Computed values

We ran DFT (r2SCAN) on KLiBeF4 (P6_3) and found that its volume is 13.4 Å³/atom.
When Li2MnF5 (C2/c) is calculated with r²SCAN+U, the volume is 10.5 Å³/atom. When Li2MnF5 (C2/c) is measured, the volume is 10.62 Å³/atom (diffraction).